## monoclinic Ta16Sc15YO64 (space group C2)
r2SCAN results
atomic volume: 11.7 Å3/atom

## Zr4Cu2N (space group Fd-3m)
HSE06 results
atomic volume: 16.6 Å3/atom

## rhombohedral Ti16Zn15MgO48 (space group R3)
HSEsol results
atomic volume: 10.0 Å3/atom

## tetragonal Ni4Mg2C (space group I4/mmm)
r2SCAN results
atomic volume: 13.0 Å3/atom

## BaAuAs (space group P63/mmc)
r2SCAN results
atomic volume: 27.6 Å3/atom

## orthorhombic potassium cadmium trichloride (KCdCl3) (space group Pnma)
HSE06+D3 results
atomic volume: 24.8 Å3/atom

## triclinic Zr5Sc2O13 (space group P-1)
r2SCAN results
atomic volume: 11.5 Å3/atom

## trigonal lithium zirconium nitride (Li2ZrN2) (space group P-3m1)
r2SCAN results
atomic volume: 10.1 Å3/atom

## Sc6CuAl3 (space group C2/m)
r2SCAN results
atomic volume: 20.6 Å3/atom

## tetragonal CoHoC (space group P42/mmc)
r2SCAN results
atomic volume: 14.9 Å3/atom

## monoclinic Mn3Ti (space group Cm)
r2SCAN results
atomic volume: 14.1 Å3/atom

## LuCoGa (space group Pnma)
r2SCAN+rVV10 results
atomic volume: 16.8 Å3/atom

## ScMoN2 (space group C2/m)
r2SCAN results
atomic volume: 10.5 Å3/atom

## hexagonal Ir19Y5P12 (space group P-62m)
r2SCAN results
atomic volume: 15.2 Å3/atom

## rhombohedral Al53BiN54 (space group R3), treated as non-magnetic
r2SCAN results
atomic volume: 10.6 Å3/atom

## cubic RhNi3Si8 (space group Pm-3m)
r2SCAN results
atomic volume: 13.5 Å3/atom

## tetragonal TlHg8 (space group I4/mmm)
r2SCAN+rVV10 results
atomic volume: 25.6 Å3/atom

## tetragonal SrLi2GeTe4 (space group I-42m)
HSE06+D3 results
atomic volume: 28.2 Å3/atom

## MgRuB (space group Pnma)
r2SCAN results
atomic volume: 12.0 Å3/atom

## tetragonal NbScN2 (space group P4/mmm)
r2SCAN+rVV10 results
atomic volume: 10.8 Å3/atom

## Ag8Cu8Hg7NiGe8S32 (space group C2)
r2SCAN results
atomic volume: 21.1 Å3/atom

## Tb2In3Pb3 (space group Pmmm)
r2SCAN+rVV10 results
atomic volume: 26.1 Å3/atom

## trigonal MoSc2O6 (space group P321)
r2SCAN+rVV10 results
atomic volume: 11.5 Å3/atom

## tetragonal MoGeSi (space group P4/nmm)
r2SCAN results
atomic volume: 15.0 Å3/atom

## GaHf3N2 (space group P63/mmc)
r2SCAN results
atomic volume: 14.1 Å3/atom

## Y4Ge3 (space group I-43d)
r2SCAN+rVV10 results
atomic volume: 24.5 Å3/atom

## monoclinic BeSiAsP (space group Cc)
r2SCAN results
atomic volume: 17.8 Å3/atom

## rhombohedral CoSnB2O6 (space group R-3)
r2SCAN+U results
atomic volume: 9.7 Å3/atom

## triclinic Nb4MgO10 (space group P1)
r2SCAN results
atomic volume: 11.8 Å3/atom

## CaC2-III (space group C2/m)
r2SCAN+rVV10 results
atomic volume: 16.0 Å3/atom
observed: CaC2 (P-1): volume 16.32 Å³/atom (diffraction)

## hexagonal GaHf2N (space group P63/mmc)
PBEsol results
atomic volume: 15.1 Å3/atom

## trigonal Hg7Ca2 (space group P-3m1)
r2SCAN results
atomic volume: 24.4 Å3/atom